At the DFT (r2SCAN) level, Cd₃S₂Se in Cmc2₁ shows an atomic volume of 26.5 Å3/atom.

At the DFT (LDA) level, ClI₃Ti in P6₃mc (at 6 GPa) shows an atomic volume of 28.6 Å3/atom.

At the DFT (LDA) level, AsCo₂S₂Sb in P2₁ (+2% uniaxial strain along [001]) shows an atomic volume of 14.9 Å3/atom.

At the r2SCAN+D4 level, cubic indium nitride shows an atomic volume of 15.5 Å3/atom. Experiment gives InN (P63mc) a volume of 15.39 Å³/atom (diffraction).

At the DFT-PBEsol level, Cs2CaCd2Te4 in C2/m shows an atomic volume of 36.7 Å3/atom.

According to DFT (r2SCAN), Ge₃Si₇ in R3m (+1.5% biaxial strain in the (0001) plane) has an atomic volume of 21.4 Å3/atom.

At the r2SCAN+rVV10 level, Cl₄Cu₂Fe in I4̄2m shows an atomic volume of 21.1 Å3/atom.

At the r2SCAN+SOC level, AlAs₂Ga₂InP₂ in Cm shows an atomic volume of 22.8 Å3/atom.

At the r2SCAN+SOC level, Ge₂NbTa₂Zr in I4mm shows an atomic volume of 17.9 Å3/atom.

According to Stillinger-Weber (force field), CdSe₂Te₂Zn₃ in Cm has an atomic volume of 26.8 Å3/atom.

At the DFT-PBEsol level, Hg2OS in Cm shows an atomic volume of 20.1 Å3/atom.

According to SevenNet-l3i5 (machine-learned potential), ilmenite-type zinc metastannate (+3% biaxial strain in the (0001) plane) has an atomic volume of 12.3 Å3/atom.

At the MACE-MPA-0+D3(BJ) (machine-learned potential) level, P3S3O2 in I4/mmm shows an atomic volume of 14.7 Å3/atom.

At the DFT (LDA) level, SiSn₉ in R3m shows an atomic volume of 31.5 Å3/atom.

At the AM05 level, Y2NiZnSi2 in Pmm2 shows an atomic volume of 18.3 Å3/atom.

At the DFT (r2SCAN) level, CoInMn₂ in P4mm shows an atomic volume of 15.1 Å3/atom.

According to optB86b-vdW, IrPtTaZn in I4̄m2 has an atomic volume of 15.1 Å3/atom.

According to EAM (force field), Ta3Pt2 in Fmmm (remark: doubtful: it relaxed to a cell whose proportions differ from the given one's by over 8%) has an atomic volume of 17.3 Å3/atom.

According to DFT (r2SCAN), Fe2Ge in P63/mmc (remark: doubtful) has an atomic volume of 12.4 Å3/atom.

According to r2SCAN+D3(BJ), SbSeCl in P3m1 has an atomic volume of 28.1 Å3/atom.

According to DFT-PBEsol, stannite CuZn2InS4 in I-42m (+1.6% uniaxial strain along [110]) has an atomic volume of 20.1 Å3/atom.

At the MACE-MPA-0 (machine-learned potential) level, Cs3AuI2 in I4/mmm shows an atomic volume of 57.2 Å3/atom.

According to r2SCAN+rVV10, NbPd2P2 in P-3m1 has an atomic volume of 15.6 Å3/atom.

At the BEEF-vdW level, GaPZr₂ in Cmcm shows an atomic volume of 19.1 Å3/atom.